First-principles data

| formula | space group | case | lab value | method | remark | result |
|---|---|---|---|---|---|---|
| trigonal Ga2NP | P3m1, trigonal | (11-20) slab, 5.3 Å slab | - | WC | - | ionization potential 5.43 eV |
| GaAlAsSb | R3m | Zn substituting for Al, 1 in 7 | - | PBEsol | - | computed largest gap near EF 0.391 eV; computed HOMO-LUMO energy gap ΔEHL 0.000 eV |
| cubic NiPdSi | F-43m, cubic | - | - | PBE | - | average volume per atom 14.2 Å³/atom |
| rhombohedral LuORbS | R3m, rhombohedral | - | - | MACE-MPA-0 (machine-learned potential) | - | bulk modulus K 63 GPa |
| P-Cu2S4W | - | two-dimensional (2D) nanosheet, number of layers: 1 | - | PBE+D3(BJ) | - | ⟨dNN⟩ 2.264 angstrom; thickness between the outermost atoms 2.613 angstrom; cell parameter a 5.391 angstrom |
| ZnO | F-43m | - | band gap = 3.27 eV (zinc blende) | PBE0@PBE | - | computed lowest direct bandgap 3.074 eV |
| tetragonal Al2NiTa | I-4m2, tetragonal | (100) slab, 5.6 Å slab | - | revPBE | doubtful: it includes the strain energy of another functional's geometry | surface energy σ 1.94 J/m² |
| monoclinic Cl8FeMnNa4 | P2/m, monoclinic | Pb at the Na position (7-fold site), 12.5% Pb-doped | - | PBEsol | - | cell parameter a 6.928 angstrom; b-axis lattice constant 3.788 angstrom; c lattice constant 11.74 angstrom; average distance from the dopant site to its 7 nearest neighbors 2.912 angstrom; lattice volume change on a per-atom basis 1.741 % |
| monoclinic AlAs4Ga3 | Pm, monoclinic | neutral interstitial Li atom, 32-atom supercell | - | PBE | - | displacement d_max of the most displaced host atom 0.117 angstrom |
| cubic AlN | Fm-3m, cubic | (110) slab, 21.5 Å slab | AlN (wurtzite, P63mc): electron affinity = 1.9 eV (298 K) | PBEsol | - | CBM depth below vacuum 3.35 eV |
| rhombohedral GeSi3Sn | R3m, rhombohedral | Sb at the Si position (site 2 of 6), sublattice concentration 1/18 | - | r2SCAN | - | substitutional energy 0.78 eV |
| In4Se3S | Pm | sheet, 1 layer | - | PBE+D3(BJ) | doubtful | ionization potential 6.04 eV |
| tetragonal Ba6HfO10Ti | I-42m, tetragonal | - | - | PBE+U | - | average volume per atom 18.8 Å³/atom |
| triclinic AgMnO4P | P-1, triclinic | Si at the P position (site 1 of 2), sublattice concentration 1/4 | - | PBE | - | total spin moment ms of the cell 19 Bohr magnetons; largest atomic spin magnetic moment 4.397 Bohr magnetons |
| trigonal O2Sn | P3_221, trigonal | neutral missing O atom, 27-atom supercell | - | r2SCAN | - | mean radial shift ⟨Δr⟩ of the defect's first neighbours (negative if inward) -0.257 angstrom; displacement d_max of the most displaced host atom 0.358 angstrom |
| trigonal Ge2Si3Sn | P3m1, trigonal | (11-20) slab, 6.0 Å thick hydrogen-passivated film | - | PBEsol | - | nucleus-to-nucleus film thickness excluding hydrogen atoms 4.333 angstrom; minimum interatomic distance excluding H atoms 2.350 angstrom |
| monoclinic MnO6V2 | C2/m, monoclinic | neutral interstitial O, 27-atom supercell | - | PBEsol+U | - | total spin moment ms of the cell 15 Bohr magnetons; largest atomic spin magnetic moment 4.527 Bohr magnetons |
| tetragonal KNi2S2 | I4/mmm, tetragonal | (101) slab, 11.0 Å slab | - | r2SCAN | doubtful: it includes the strain energy of another functional's geometry | surface energy σ 0.43 J/m² |
| t-O2Zr | - | (100) slab, 3.6 Å slab | O2Zr (tetragonal, P42/nmc): mean surface energy = 0.9 J/m² (nanostructure, surface enthalpy, nanocrystalline samples, area from XRD crystallite size, oxide melt solution calorimetry) | PBEsol | - | surface energy σ 0.95 J/m² |
| monoclinic InPt4Sb | C2/m, monoclinic | (010) slab, 4.0 Å slab | - | PBE | - | work function Φ 4.80 eV |
| tetragonal C2HfZr | P4/nmm, tetragonal | (100) slab, 8.2 Å slab | - | PBEsol | - | ⟨dNN⟩ 2.241 angstrom; geometric slab thickness excluding atomic radii 6.471 angstrom; min. internuclear distance 2.177 angstrom |
| orthorhombic GeHg2O4 | Fddd, orthorhombic | two-dimensional (2D) nanosheet, 2 monolayers | - | rVV10 | - | CBM depth below vacuum 4.70 eV |
| tetragonal Ge4Pb3Sn | I-42m, tetragonal | - | - | optB88-vdW | - | density of states within about 0.4 eV of the Fermi energy 0.139 states/eV per atom |
| monoclinic Cd2HgSe5Zn2 | Cm, monoclinic | - | - | PET-OMAD-S (machine-learned potential) | - | average volume per atom 25.8 Å³/atom |
| cubic Cs2I6Sn | Fm-3m, cubic | (111) slab, 20.9 Å slab | - | PBE | - | surface energy σ 0.04 J/m² |
| InGaTe2 | Pm | sheet, 2 layers | - | PET-OMAD-S+D3(BJ) (machine-learned potential) | - | cleavage energy 0.51 J/m² |
| trigonal MoSe3TeW | P3m1, trigonal | - | - | HSE06@PBE | - | computed largest gap near EF 1.032 eV; computed HOMO-LUMO energy gap ΔEHL 1.032 eV |
| monoclinic Al3AsPSb | Cm, monoclinic | neutral missing Al atom (next to 1 As, 1 P and 2 Sb), 54-atom supercell | - | r²SCAN+D3(BJ) | doubtful: the moment doesn't fit the electron count, so bands are partly filled on this k-mesh | total spin moment ms of the cell 0.807 Bohr magnetons; largest atomic spin magnetic moment 0.090 Bohr magnetons |
| anti-Ruddlesden-Popper Ca4OSb2 | - | - | a = 4.677, c = 16.342 Å (diffraction) | r2SCAN | - | cell parameter a 4.697 angstrom; c lattice constant 16.31 angstrom; mass per unit volume 3.875 g/cm^3; ⟨dNN⟩ 2.688 angstrom; mean Sb–neighbor distance (9 nearest neighbors) 3.294 angstrom |
| O3-NaCoO2 | R-3m | - | a = 2.886, c = 15.587 Å (O3-type layered, 300 K, hexagonal setting, synchrotron powder XRD) | PBEsol | - | cell parameter a 2.890 angstrom; c lattice constant 15.37 angstrom |
| monoclinic AsNb2P3Ta2 | Cm, monoclinic | neutral missing P atom (site 3 of 3), 24-atom simulation cell, with respect to the elemental phases | - | PET-OMat-S (machine-learned potential) | - | formation energy 4.36 eV |
| zinc-blende AsIn | - | (110) slab, 13.1 Å slab | electron affinity = 4.9 eV (single crystal, (110) face, photoelectric threshold minus gap) | r2SCAN | - | CBM depth below vacuum 4.34 eV |